Simulation summary

Crystal	Symmetry	System	measured	Functional	Remark	Result
hexagonal NbB2(11-20) slab	-	6.2 Å film	-	GGA-PBEsol	-	surface energy σ 2.98 J/m2
hexagonal Al2CO	P-6m2, #187	-	-	PET-OMat-S (machine-learned potential)	-	volume per atom 10.7 Å3/atom
wurtzite MgTe	P6_3mc, #186	Te-site I, under -0.5% of biaxial strain in the (0001) plane, 1 in 18	-	SCAN	doubtful	net μ_spin per cell 0.239 μB; max. atomic spin moment ms 0.005 μB
rhombohedral Al5P4As	R3m, #160	Al-site Ge (site 2 of 5), 6.67% Ge	-	HSE06 hybrid DFT	doubtful: the step to a band edge, which was taken from another method's bands, may not hold here	theoretical energy separation between the highest filled and lowest empty states 0.000 eV
rock-salt ZrN	-	Zr-site Nb, 1 in 16	-	GGA-PBEsol	-	density of states N(E) averaged over approximately EF ± 0.4 eV 0.310 states/eV per atom
monoclinic ZrWAl6	C2/m, #12	under +1% of biaxial strain in the (001) plane ({101} on the underlying tetragonal axes)	-	r2SCAN meta-GGA	-	density of states N(E) averaged over approximately EF ± 0.4 eV 0.275 states/eV per atom
rhombohedral SbVC2	R3m, #160	isolated sheet, 2 layers	-	GGA-PBE	doubtful	EA 5.41 eV
monoclinic Ni3Sn4(001) slab	C2/m, #12	15.3 Å film	-	GGA-PBE	-	work function 4.28 eV
strontiofluorite (SrF2)	-	(110) face, 6.1 Å film	SrF2 (fluorite, Fm-3m): surface energy 0.42 J/m² (controlled cleavage)	GGA-PBE	-	surface energy σ 0.70 J/m2
rock-salt RbBr(110) slab	-	9.9 Å film	bulk RbBr (NaCl structure, Fm-3m): band gap 7.2 eV	PBE0@PBE	-	theoretical energy gap 5.62 eV
GaN(10-10) slab	-	5.5 Å film	bulk GaN (wurtzite, P63mc): band gap 3.5 eV	HSE06@PBE	-	theoretical smallest direct gap 3.191 eV
tetragonal TlIn3S4	I-42m, #121	-	-	r2SCAN meta-GGA	-	formation enthalpy -0.41 eV atom⁻¹
monoclinic Zr3Ge3N8	C2, #5	Ge-site Ga (site 2 of 2), 1 in 6	-	DFT-LDA	doubtful: it includes the strain energy of another functional's geometry	ΔE_sub 0.74 eV
monoclinic CuAl3	C2/m, #12	-	-	GGA-PBEsol	-	density of states N(E) averaged over approximately EF ± 0.4 eV 0.338 states/eV per atom
gamma-P3N5	-	-	a = 2.613, b = 12.872, c = 4.4 Å (diffraction, on the paper's own axes), density 3.65 g/cm³ (γ)	r2SCAN meta-GGA	-	cell parameter a 2.611 Å; unit-cell parameter b 12.90 Å; unit-cell parameter c 4.420 Å; density 3.635 g cm⁻³; average nearest-neighbor distance ⟨dNN⟩ 1.658 Å; shortest interatomic distance d_min 1.569 Å
θ-Al2O3(001) slab	C2/m, #12	16.5 Å film	bulk Al2O3 (sapphire, R-3c): band gap 9.0 eV (300 K)	BLYP	-	theoretical smallest direct gap 2.855 eV